- Ba5Nb8O18 [P4/mmm]: DFT (r2SCAN) density 6.77 g/cm³, energy above competing phases 3 meV/atom, cohesive energy 6.60 eV/atom, states at Fermi level 0.21 per eV per atom
- α-sodium cobalt oxide, temperature: 300: Boltzmann equation in PET-MAD (on a structure that the potential relaxed and DFT didn't) mean lattice thermal conductivity at 300 K by the Boltzmann equation in a learned potential 41.10 W/(m K), lattice thermal conductivity in its best direction at 300 K by the Boltzmann equation in a learned potential 54.40 W/(m K), lattice thermal conductivity in its worst direction at 300 K by the Boltzmann equation in a learned potential 14.4 W/(m K), ratio of the best direction's lattice thermal conductivity to the worst's at 300 K by the Boltzmann equation in a learned potential 3.79, mean lattice thermal conductivity with one isotope of each element at 300 K by the Boltzmann equation in a learned potential 41.10 W/(m K), mean width of the phonons, as a share of their frequency, at 300 K by the Boltzmann equation in a learned potential 0.8 %; vs observed: thermal conductivity 37 W/(m K) (in the basal plane, 300 K)
- rubidium peroxide [Immm], start: r²SCAN: G₀W₀@r²SCAN least direct gap by G0W0 from r2SCAN 4.63 eV, excess of the least direct gap over the band gap by G0W0 from r2SCAN 0.06 eV
- NaMg<sub>4</sub>V<sub>3</sub>O<sub>12</sub> [I-42d], temperature: 300: DFT (r2SCAN) lattice thermal conductivity in its best direction at 300 K by the Boltzmann equation in r2SCAN 5.37 W/(m K), mean lattice thermal conductivity with one isotope of each element at 300 K by the Boltzmann equation in r2SCAN 4.83 W/(m K), share of the heat-carrying phonons' scattering that is by four-phonon collisions at 300 K by the Boltzmann equation in r2SCAN 5 %, free path beyond which half of the heat is carried at 300 K by the Boltzmann equation in r2SCAN 35.1 nm